MS2 predicts that RuB (P-6m2) has an atomic volume of 9.9 Å³/atom.

DFT (r2SCAN) gives Rb2VF4 (I4/mmm) an atomic volume of 17.1 Å³/atom.

PET-OMAD-S (machine-learned potential) gives TiSi4C5 (Imm2) an atomic volume of 10.9 Å³/atom.

DFT-PBEsol predicts that CaZn3O4 (R-3m) has an atomic volume of 10.5 Å³/atom.

optB88-vdW predicts that SbS2 (C2) has an atomic volume of 24.2 Å³/atom.

DFT-PBEsol gives PtAg5 (P4/mmm) an atomic volume of 16.3 Å³/atom.

PET-OMAD-S (machine-learned potential) predicts that Ti6PdPb (Pm-3) has an atomic volume of 16.6 Å³/atom.

DFT (LDA) predicts that SrCo2Pb2 (I4/mmm) has an atomic volume of 21.1 Å³/atom.

WC gives Ag4Al (Immm) (at a pressure of 15 GPa) an atomic volume of 14.9 Å³/atom.

Measurements on FeB4 (Pnnm) find a volume of 7.28 Å³/atom (diffraction). AM05 predicts that FeB4 (Immm) has an atomic volume of 7.1 Å³/atom.

Experiment gives unstrained TiC (Fm-3m) a volume of 10.13 Å³/atom (diffraction). MEAM (force field) gives rock-salt titanium monocarbide (Fm-3m) (+0.75% axial strain in the [001] direction) an atomic volume of 10.8 Å³/atom.

In the lab, NaInSe2 (R-3m) shows a volume of 23.79 Å³/atom (diffraction). DFT-PBEsol predicts that NaInSe2 (P-3m1) has an atomic volume of 23.9 Å³/atom.